PBEsol predicts that AgRhS2 (space group P3m1, no. 156) has a conduction-band effective mass of 0.30 mₑ.
PBEsol predicts that H2SSr2 (space group I4/mmm, no. 139) has a lowest zone-center optical phonon frequency (negative if imaginary) of 95.62 cm^-1, an average ε∞ of 4.848, an orientationally averaged refractive index in the long-wavelength limit of 2.202 and an extraordinary minus ordinary refractive index of 0.032.
PBEsol predicts that HfSc2Se4 (space group Cmmm, no. 65) has a volume per atom of 22 A^3/atom.
PBEsol predicts that Au2S3SeSiSr (space group P1, no. 1) has a volume per atom of 23 A^3/atom.
r²SCAN+SOC gives SiV3 (space group P4/mmm, no. 123) a volume per atom of 13 A^3/atom. Experimentally, SiV3 (Pm-3n) has a volume of 13.24 Å³/atom (diffraction).
LDA predicts that Br4GeK2 (space group C2/m, no. 12) (biaxially strained by +1% in the (001) plane) has a calculated band-gap energy of 2.2 eV.
r²SCAN predicts that Ca2SrZn (space group P4/mmm, no. 123) has a volume per atom of 36 A^3/atom.
optB86b-vdW predicts that PtSb2 (space group Fm-3m, no. 225) (remark: doubtful) has a mean Fermi speed of 6.690 10⁵ m/s.
LDA gives SrMg5N2Sb2 (space group I4/mmm) a Debye temperature from elastic wave velocities of 461.2 K.
PBEsol gives Au4V (space group I4/mmm, no. 139) (biaxially strained by +1.5% in the (001) plane) (remark: without LO-TO splitting) a top zone-centre optical mode of 247 cm^-1.
HSE06 gives InNbO2 (space group R-3m, no. 166) (constrained to the VInO2 lattice) a calculated band-gap energy of 0.0 eV.
PET-OMat-S (machine-learned potential) predicts that Ti6Zn4AlCd (space group C2/m) has a polycrystalline transverse sound velocity of 2.745 km/s and a Debye temperature from elastic wave velocities of 361.3 K.
HSE06 predicts that Au2CaLi2Y (space group Cm, no. 8) has a calculated band-gap energy of 0.0 eV.
r²SCAN predicts that Cd2HgS4Zn (space group P-4m2, no. 115) has a mass density of 5.361 g/cm3, a mean nearest-neighbour (NN) spacing of 2.475 Å, an a of 4.056 Å, a c lattice constant of 11.65 Å and a mean distance d_avg of the 4 nearest atoms from the S site of 2.499 Å.
r²SCAN gives ordered Sc0.25Al0.75N (space group P3m1, no. 156) a volume per atom of 11 A^3/atom.
r²SCAN predicts that CaTaGe (space group P4/nmm) has a mass density of 7.407 g/cm3, a mean nearest-neighbour (NN) spacing of 2.838 Å, an a of 4.057 Å, a c lattice constant of 8.000 Å and a mean distance d_avg of the 9 nearest atoms from the Ca site of 3.227 Å.